Cu2AuSn4 (space group R-3m), at 2.5 GPa
functional: PBEsol
density of states within about 0.2 eV of the Fermi level: 0.385 states/eV per atom

Hf2Al (space group I4/mmm)
functional: LDA
density of states within about 0.2 eV of the Fermi level: 0.465 states/eV per atom
mean Fermi velocity: 5.140 10⁵ m/s

Al3AsSb2 (space group Cm)
functional: HSEsol
theoretical band gap: 0.0 eV

CaSnCl6 (space group P312)
functional: PBEsol
volume: 26 Å³/atom

MoNi3 (space group Pmmn), +0.8% biaxial strain in the (001) plane
functional: HSEsol
theoretical band gap: 0.0 eV

C6H4ClNO2 (space group P-1), at 4.5 GPa
functional: r2SCAN+rVV10
hole mass (harmonic mean over directions): 2.365 m_e

TiNb3S8 (space group P-3m1)
functional: rMS-RPBEl
remark: doubtful: it includes the strain energy of another functional's geometry
formation energy: -1.0 eV/atom

layered perovskite K2SrTa2O7, -3% uniaxial strain along [110]
functional: PBEsol
volume: 14 Å³/atom
expt.: unstrained K2SrTa2O7 (I4/mmm): volume = 14.42 Å³/atom (diffraction)

Mo3MnSe8 (space group R-3m)
functional: rev-vdW-DF2
volume: 20 Å³/atom

Au2CdSnS4 (space group Pmn2_1)
functional: r2SCAN
volume: 25 Å³/atom

V3Co (space group Pm-3n)
functional: mTASK
remark: doubtful: the run may have ended in a false, metastable or unconverged electronic or spin state
density of states within about 0.2 eV of the Fermi level: 0.605 states/eV per atom

LaFe2C2 (space group I4/mmm)
functional: PBEsol
lattice constant a: 3.420 Å
lattice constant c: 10.27 Å
density: 7.594 g/cm³
mean distance to the nearest neighbour: 2.123 Å

Y6WS12 (space group R-3), -0.8% biaxial strain in the (0001) plane
functional: PBEsol
mean electron effective mass: 0.66 m_e

Cu3Ge (space group Pm-3m)
functional: LDA
theoretical band gap: 0.0 eV

Cu2InBSe4 (space group Fmm2)
functional: WC
remark: doubtful: it includes the strain energy of another functional's geometry
energy relative to the I-4 order: -5.896 meV/atom

PtSi4 (space group Ccce), at 7.5 GPa
functional: PET-OMAD-S (machine-learned potential)
volume: 14 Å³/atom

Rb2CuAuI6 (space group I4/mmm)
functional: HSE06
theoretical smallest direct gap: 1.470 eV

Cd4Te3S (space group Pm-3m)
functional: PET-OMat-S (machine-learned potential)
formation energy: -0.3 eV/atom

Mg2Zn2SiGeO8 (space group Cm), at 12 GPa
functional: HSE06@PBE
theoretical band gap: 4.1 eV

CoAsS (space group P2_13)
functional: revTPSS
theoretical band gap: 0.9 eV
expt.: CoAsS (cobaltite, Pca21): band gap = 0.75 eV (298 K)

Ti3Re8Al (space group P3m1), +3% biaxial strain in the (0001) plane
functional: r2SCAN
volume: 17 Å³/atom

TiRu3 (space group Imm2), on the lattice of CrRu3
functional: LDA
theoretical band gap: 0.0 eV

Cd2SnSSe2 (space group P-3m1)
functional: LDA
volume: 22 Å³/atom

Ta8NiC4S8 (space group R-3m), +1% biaxial strain in the (0001) plane, other dimensions held
functional: PBEsol
density of states within about 0.4 eV of the Fermi level: 0.336 states/eV per atom
spin polarisation near the Fermi level: -9.42 %
largest spin moment on one atom: 0.586 μB
energy relative to the unstrained cell: 3.280 meV/atom
mean in-plane stress, positive in tension: 3.611 GPa